DFT results

Calculations on the (211) surface plane of Al<sub>2</sub>ZrMg (P4/mmm) with r2SCAN meta-GGA yield a surface formation energy of 1.6 J m-2.
Calculations on the (331) surface plane of IrCa<sub>2</sub> (Fm-3m) with GGA-PBE yield a surface formation energy of 0.7 J m-2.
With r2SCAN+rVV10, we obtain for NiPdO4 (P2/m) a computed minimum vertical gap between the valence and conduction bands of 1.13 eV.
With HSE06 hybrid DFT, we obtain for Pb2CrO5 (C2/m) a computed band gap E<sub>g</sub> of 2.5 eV. In the lab, Pb2CrO5 (C2/m) shows a band gap of 2.4 eV (film, spectral photoconductivity).
Calculations on 35 nm of Si with 3×10²⁰ cm⁻³ As on 1×10¹⁸ cm⁻³ B, after 0.05 s at 1250 °C with 5 times the interstitials with PBEsol yield an amount of drive-in of 10.6 nm, a sheet resistance of 152 Ω/sq, an inverse slope of the doping profile at the junction of 1.56 nm/decade and an electrically active impurity concentration at the surface of 24.6 10¹⁹ cm⁻³.
Calculations on ZrO<sub>2</sub> with a four-coordinated vacancy next to tin under Δμ(O) = −3 eV conditions with r2SCAN (Freysoldt) yield an optical ionisation energy of the first captured electron of 3.26 eV and an effective correlation energy U_eff of -0.641 eV.
Calculations on delafossite RhAgO<sub>2</sub> (R-3m) with HSE06 hybrid DFT yield a computed minimum vertical gap between the valence and conduction bands of 2.45 eV.
Calculations on Pb<sub>2</sub>Ba<sub>3</sub>CsF<sub>11</sub> (Cm) with r2SCAN meta-GGA yield a computed band gap E<sub>g</sub> of 4.8 eV.
With r2SCAN meta-GGA, we obtain for the (001) surface plane of Al<sub>2</sub>BaGe<sub>2</sub> (I4/mmm) (same orientation, cut at a different position) a surface formation energy of 1.1 J m-2.
Calculations on TiTaSe4 (Cm) with r2SCAN+rVV10 (remark: the magnetic order is undecided) yield a net magnetization of 0.2 μ_B/atom.
With r2SCAN+rVV10, we obtain for the (10-11) surface plane of CoKS<sub>2</sub> (P6<sub>3</sub>/mmc) (spin-unpolarized) (remark: perhaps lowered by a distortion) a surface formation energy of 0.7 J m-2.
With r2SCAN meta-GGA, we obtain for the (001) surface plane of Ga<sub>4</sub>CdTe<sub>8</sub> (P-42m) a surface formation energy of 0.0 J m-2.
Calculations on SnThSe<sub>3</sub> (Pnma) with r2SCAN+rVV10 yield a formation energy of -1.4 eV/atom.
With r2SCAN meta-GGA, we obtain for SnPtPd<sub>4</sub>P (Pmma) a D<sub>calc</sub> of 11.68 g/cc, an E<sub>hull</sub> (compound itself excluded from the hull) of -7 meV atom⁻¹, a cohesive energy of 4.64 eV/atom and a density of states at the Fermi level of 0.38 per eV per atom.
Calculations on BaZnO<sub>2</sub> (barium zincate) (P3<sub>1</sub>21) with r2SCAN meta-GGA yield an electronic contribution to the dielectric constant from r2SCAN of 3.88.
With r2SCAN+rVV10, we obtain for ZrTlTe<sub>2</sub> (R-3m) a formation energy of -0.8 eV/atom.
With GGA-PBE, we obtain for AlZr<sub>3</sub> (Pm-3m) a cell volume per atom of 21 A^3/atom. In the lab, it shows a volume of 21.18 Å³/atom (diffraction).
Calculations on the (100) surface of YPS (Pnma) with r2SCAN meta-GGA yield a surface formation energy of 0.5 J m-2.
Calculations on the (211) surface plane of Al<sub>12</sub>Re (Im-3) with r2SCAN meta-GGA yield a surface formation energy of 1.3 J m-2.
Calculations on PbLiCl<sub>3</sub> (R3c) with r2SCAN meta-GGA yield an electronic contribution to the dielectric constant from r2SCAN of 3.81.
Calculations on ScBeCsTe<sub>3</sub> (Cmcm) with r2SCAN meta-GGA yield a net magnetization of 0.0 μ_B/atom.
Calculations on 3R-ScAgO<sub>2</sub> with r2SCAN meta-GGA yield a D<sub>calc</sub> of 5.57 g/cc, an E<sub>hull</sub> (compound itself excluded from the hull) of -31 meV atom⁻¹ and a cohesive energy of 5.63 eV/atom.
Calculations on the (01-12) surface plane of AlGaNi<sub>2</sub>Si (P3m1) with learned potential, on a structure that it relaxed and DFT didn't yield a C adsorption energy from a machine-learned potential (geometry optimized with that potential, not DFT) of 2.68 eV, an O adsorption energy from a machine-learned potential (geometry optimized with that potential, not DFT) of -0.90 eV and a ΔΔE_ads(C − O) with both relaxation and energies from a machine-learning interatomic potential and no DFT relaxation of 3.58 eV.
Calculations on LiSiBO<sub>4</sub> (C222<sub>1</sub>) with r2SCAN meta-GGA yield a D<sub>calc</sub> of 2.78 g/cc and a cohesive energy of 6.12 eV/atom.